| crystal | space group | case | functional | remark | result | measured |
|---|---|---|---|---|---|---|
| tin diselenide | - | nanosheet | PBE+D3(BJ) | - | electron affinity χ 5.18 eV | - |
| rhombohedral antimony | R-3m | - | r2SCAN | doubtful: the k-mesh, or the interpolation on it, may be too coarse | DOS within ~0.4 eV of EF 0.135 states/eV per atom | - |
| Pd2SiGe | P21/c | 2 + 2 superlattice | PBEsol | - | mean atomic volume 15.2 Å³ per atom | - |
| Cu2ScAlO4 | P-3m1 | 1/1 SL | LDA | - | average electron effective mass 0.59 m_0 | - |
| β-magnesium silicide | - | - | PET-MAD-S 1.6 (machine-learned potential) | - | mean atomic volume 21.1 Å³ per atom | volume 21.22 Å³/atom (diffraction) |
| TaVNb2As2P2 | Pmn2_1 | 2/2 SL | PET-OMAD-S (machine-learned potential) | - | arithmetic mean of the Voigt and Reuss shear moduli 93.81 GPa; Hill-averaged Young's modulus 237.9 GPa | - |
| BaSrW2O6 | P4/mmm | - | PBE | - | DOS within ~0.4 eV of EF 0.334 states/eV per atom | - |
| NbMoSe4 | Cm | - | GFN1-xTB (tight binding) | - | mean atomic volume 18.3 Å³ per atom | - |
| Ba2ZrPbO6 | P4/mmm | 1/1 SL | PBEsol | doubtful: the gap is so narrow that the bands may be inverted | average electron effective mass 0.18 m_0 | - |
| ZrWN2 | P-6m2 | - | MACE-MPA-0 (machine-learned potential) | - | ΔHf -0.77 eV per atom | - |
| Li4GaBSb2 | R-3m | 2/2 SL | PBE | - | mass per unit volume 4.226 g/cm^3; mean nearest-neighbour (NN) spacing 2.707 Å; lattice parameter a 4.615 Å; cell length c 44.97 Å; average bond length from Ga to its 8 closest atoms 2.883 Å; average bond length from B to its 8 closest atoms 2.763 Å | - |
| MoWSe2Te2 | P-6m2 | 1/1 SL | PBE+D3(BJ) | - | highest phonon frequency at q = 0 for the cell used in the calculation 336.1 cm^-1; hole conductivity effective mass (directional harmonic mean) 0.589 m_0; arithmetic mean of the Voigt and Reuss shear moduli 43.84 GPa; Hill-averaged Young's modulus 103.5 GPa; stiffness matrix element C11 168.4 GPa; stiffness matrix element C12 31.84 GPa | - |
| AgPtCuAl | P4/mmm | 2 + 2 superlattice | LDA | - | mean atomic volume 13.9 Å³ per atom | - |
| lead selenide | - | nanosheet | HSE06 | - | calculated Eg (direct) 2.740 eV | - |
| TaInSeS | Pmm2 | 1/1 SL | PBEsol | - | DOS within ~0.4 eV of EF 0.362 states/eV per atom | - |
| PbTl2GeTe2 | - | nanosheet | optB88-vdW | - | calculated VBM–CBM gap 0.00 eV | - |